Calculated properties

Calculations on substitutional C on the N site (site 7 of 8) in Ta3Nb5N8 (P3m1, No. 156) (12.5% C) with DFT-PBEsol yield a cell length a of 2.943 Å, a c of 22.87 Å, an average distance from the dopant site to its 6 nearest neighbors of 2.213 Å and a relative variation of the volume per atom of 0.671 %.
Calculations on MgSnN2 (P-6m2) with DFT-PBE yield a cell length a of 3.737 Å and a c of 4.400 Å.
With DFT-PBEsol, we obtain for substitutional P on the Se site in Bi2Se (I4_1/amd, No. 141) (1 in 8) a cell length a of 8.154 Å, a c of 5.595 Å, an average distance from the dopant site to its 4 nearest neighbors of 2.732 Å and a relative variation of the volume per atom of -0.860 %.
With DFT-PBEsol, we obtain for Ge substituting for Sn in SnSi (F-43m) (1 in 16) a cell length a of 5.965 Å, an average distance from the dopant site to its 4 nearest neighbors of 2.446 Å and a relative variation of the volume per atom of -1.350 %.
With PBE+D3(BJ), we obtain for In2Ga2Se3Te (P3m1, No. 156) a cell length a of 3.975 Å and a c of 16.37 Å.
With DFT-PBE, we obtain for N substituting for C (site 2 of 2) in 4H-SiC (P63mc) (under -1% of biaxial strain in the (0001) plane, 1 in 16) a cell length a of 3.063 Å, a c of 10.13 Å, an average distance from the dopant site to its 4 nearest neighbors of 1.921 Å and a relative variation of the volume per atom of -0.192 %.
With DFT-PBE, we obtain for IrPt (C2/m) a cell length a of 9.162 Å, a length of lattice vector b of 2.782 Å, a c of 4.799 Å, a theoretical density of 21.36 g/cm3, an average distance from each atom to its closest neighbor of 2.707 Å and a cell angle beta (conventional cell) of 99.97 degrees.
With DFT-PBEsol, we obtain for a 2D sheet of SnO a cell length a of 3.769 Å, an average distance from each atom to its closest neighbor of 2.221 Å, a geometric thickness (center to center of the outermost atoms) of 2.351 Å and an avg. distance from Sn to its 4 NNs of 2.221 Å.
With PBE+D3(BJ), we obtain for WSnSe4 (P-6m2, No. 187) a cell length a of 3.495 Å and a c of 12.67 Å.
Calculations on wurtzite MgS with DFT (r2SCAN) yield a cell length a of 4.022 Å and a c of 6.446 Å.
Calculations on substitutional Fe on the Mn site in MnTiO3-II (1 in 8) with DFT-PBEsol yield a cell length a of 5.088 Å, a c of 13.80 Å, an average distance from the dopant site to its 6 nearest neighbors of 2.081 Å and a relative variation of the volume per atom of -0.591 %.
With PBE+D3(BJ), we obtain for N substituting for S in Ga4TeSe2S (P3m1) (1 in 4) a cell length a of 3.767 Å, a c of 15.78 Å, an average distance from the dopant site to its 3 nearest neighbors of 1.964 Å and a relative variation of the volume per atom of -3.620 %.
With DFT-PBE, we obtain for MgZn2O3 (P1) a cell length a of 3.298 Å, a length of lattice vector b of 5.249 Å and a c of 8.699 Å.
With DFT-PBE, we obtain for cubic Mg2Ge a cell length a of 6.413 Å, a theoretical density of 3.053 g/cm3, an average distance from each atom to its closest neighbor of 2.777 Å and an avg. distance from Ge to its 8 NNs of 2.777 Å. In experiments on Mg2Ge (Fm-3m), a = 6.379 Å (CaF2 type, powder X-ray diffraction) and the density is 3.09 g/cm³ (298 K).
Calculations on substitutional Hf on the Ta site (site 3 of 3) in Ta6NbC7 (Immm, No. 71) (8.33% Hf) with DFT (r2SCAN) yield a cell length a of 3.167 Å, a length of lattice vector b of 4.473 Å, a c of 22.16 Å, an average distance from the dopant site to its 6 nearest neighbors of 2.265 Å and a relative variation of the volume per atom of 0.760 %.
With DFT-PBE, we obtain for substitutional Sn on the P site (site 1 of 4) in Al7P4As3 (R3m, No. 160) (25% Sn) a cell length a of 3.985 Å, a c of 70.62 Å, an average distance from the dopant site to its 4 nearest neighbors of 2.698 Å and a relative variation of the volume per atom of 5.247 %.
Calculations on Hg substituting for Al in Sc2AlN3 (Immm) (under -1.5% of biaxial strain in the (001) plane ({110} on the underlying cubic axes), 1 in 5) with DFT-PBEsol yield a cell length a of 3.015 Å, a length of lattice vector b of 4.353 Å, a c of 9.329 Å, an average distance from the dopant site to its 6 nearest neighbors of 2.316 Å and a relative variation of the volume per atom of 1.325 %.
With DFT (LDA), we obtain for Nb2Cr2CN (P4mm, No. 99) a cell length a of 3.020 Å, a c of 7.162 Å, a theoretical density of 8.027 g/cm3, an average distance from each atom to its closest neighbor of 2.027 Å and a shortest interatomic distance d_min of 1.958 Å.
With DFT-PBE, we obtain for Bi-I a cell length a of 4.582 Å, a c of 12.11 Å, a theoretical density of 9.455 g/cm3, an average distance from each atom to its closest neighbor of 3.105 Å and a shortest interatomic distance d_min of 3.105 Å. Experiment gives Bi (R-3m) a = 4.546, c = 11.862 Å (rhombohedral layered (hexagonal setting), single crystal, 300 K, X-ray diffraction) and a density of 9.8 g/cm³ (native bismuth).
Calculations on W4GeSi7 (Pm) with DFT-PBE yield a cell length a of 4.574 Å, a length of lattice vector b of 4.590 Å, a c of 7.942 Å and a cell angle beta (conventional cell) of 90.20 degrees.
With DFT-PBE, we obtain for S substituting for P (site 1 of 2) in Ga2PSb (R3m) (12.5% S) a cell length a of 4.180 Å, a c of 40.63 Å, an average distance from the dopant site to its 4 nearest neighbors of 2.570 Å and a relative variation of the volume per atom of 1.292 %.
With PBE+D3(BJ), we obtain for ZrSe3 (P2_1/m, No. 11) a cell length a of 5.355 Å, a length of lattice vector b of 3.727 Å, a c of 9.348 Å, a theoretical density of 5.890 g/cm3, an average distance from each atom to its closest neighbor of 2.561 Å and a cell angle beta (conventional cell) of 97.41 degrees. As measured, it has a = 5.411, b = 3.749, c = 9.44 Å (on the paper's own axes).
Calculations on B substituting for C (next to 3 Si and 1 Sn) in GeSiCSn (Pm) (8.33% B) with DFT (r2SCAN) yield a cell length a of 6.547 Å, a length of lattice vector b of 3.669 Å, a c of 9.190 Å, an average distance from the dopant site to its 4 nearest neighbors of 2.134 Å and a relative variation of the volume per atom of 0.507 %.
Calculations on Ag substituting for Zn (site 5 of 5) in Mg2Zn5O7 (R3m) (1 in 15) with DFT-PBE yield a cell length a of 3.283 Å, a c of 56.20 Å, an average distance from the dopant site to its 4 nearest neighbors of 2.239 Å and a relative variation of the volume per atom of 1.286 %.